Computed values

[MN15-L] MgCdSe2 in P-4m2: calculated smallest direct gap = 2.072 eV
[rVV10] monoclinic GaGeTe (gallium germanium telluride) in C2/m, No. 12, +0.75% strain applied along the [100] axis (remark: doubtful: it relaxed to a cell whose proportions differ from the given one's by over 8%; without LO-TO splitting): highest zone-center phonon = 267 cm-1 [observed: unstrained GaGeTe (alpha, trigonal layered, R-3m): highest zone-centre phonon = 296 cm⁻¹ (300 K, Raman scattering)]